Simulation summary

With DFT-PBEsol, we obtain for rhombohedral Ni<sub>2</sub>CuAl<sub>4</sub> (space group R-3m) a lowest zone-centre optic mode frequency (negative when imaginary) of 135.8 1/cm. Calculations on monoclinic Pb<sub>6</sub>CdSnSe<sub>8</sub> (space group P2/m) with SevenNet-0 (machine-learned potential) (remark: without LO-TO splitting) yield a highest phonon wavenumber at q = 0 (without LO–TO splitting) of 145 1/cm. Calculations on monoclinic Cs<sub>2</sub>BaCd<sub>2</sub>Te<sub>4</sub> (space group C2/m) with SevenNet-0 (machine-learned potential) (remark: without LO-TO splitting) yield a highest phonon wavenumber at q = 0 (without LO–TO splitting) of 139 1/cm. Calculations on trigonal ordered Rb<sub>0.5</sub>Na<sub>0.5</sub>AgTe (space group P-3m1) with DFT-HSE06 yield a calculated band-gap energy of 1.27 eV. Calculations on tetragonal NbCoSe<sub>2</sub> (space group P-4m2) with r2SCAN+rVV10 yield a density of electronic states g(E) within roughly 0.2 eV on either side of the Fermi level of 0.517 states/eV per atom, an average v<sub>F</sub> of 2.430 10⁵ m/s, a spin polarization near E<sub>F</sub> of 33.61 %, a highest spin moment of any atom of 1.354 μB and a M<sub>orb</sub> for the most magnetic atomic species of 0.044 μB. With DSH, we obtain for trigonal ordered GaSi<sub>0.5</sub>Ge<sub>0.5</sub>O<sub>3</sub> (space group P31m) a calculated smallest direct gap of 6.030 eV. Calculations on L12 Pt<sub>3</sub>Ga (under +4.5% shear between [110] and [001]) with DFT-r2SCAN yield a mean nearest-neighbour distance of 2.722 angstrom, a minimum first-shell coordination distance d<sub>min</sub> of Ga of 2.722 angstrom and a longest center-to-vertex distance in the Ga coordination polyhedron of 2.810 angstrom. Calculations on Mg5PrY2 (space group I4/mmm) with DFT-PBEsol yield an average volume per atom of 25.7 Å^3/atom. Calculations on tetragonal UAuSb<sub>2</sub> (space group P4/nmm) with HISS (remark: not the ground state) yield a total magnetic moment per atom of 0.56 μ_B/atom. When UAuSb2 (P4/nmm) is measured, the saturation moment per atom is 0.2 μB (1.9 K, spontaneous magnetization). With DFT-HSE06, we obtain for rhombohedral AgAlS<sub>2</sub> (space group R3m) a calculated band-gap energy of 2.73 eV. Measurements on AgAlS2 (chalcopyrite, I-42d) find a band gap of 3.13 eV. With PBEsol+D3(BJ), we obtain for trigonal SeS<sub>2</sub> (space group P-3m1) a calculated band-gap energy of 0.43 eV. With DFT-PBEsol, we obtain for orthorhombic ordered HgS<sub>0.25</sub>Se<sub>0.25</sub>Te<sub>0.5</sub> (space group Fmm2) an average volume per atom of 30.8 Å^3/atom. Calculations on tetragonal MnCo<sub>2</sub>Pd<sub>9</sub> (space group P4/mmm) (at the lattice parameters of MnCo<sub>2</sub>Ni<sub>9</sub>) with PET-OMat-S (machine-learned potential) yield a compression modulus of 687 GPa. Calculations on trigonal Ga<sub>3</sub>B<sub>3</sub>As<sub>4</sub>Sb<sub>2</sub> (space group P3m1) with DFT-r2SCAN (remark: doubtful: two programs disagree under PBEsol) yield a cell parameter along the c axis of 18.97 angstrom. With OFR2, we obtain for tetragonal ZrIrAs (space group P4/nmm) an average volume per atom of 19.8 Å^3/atom. With PET-OMat-S (machine-learned potential), we obtain for trigonal Ti<sub>3</sub>Cr<sub>3</sub>C<sub>4</sub> (space group P3m1) a lowest zone-centre optic mode frequency (negative when imaginary) of -66.01 1/cm.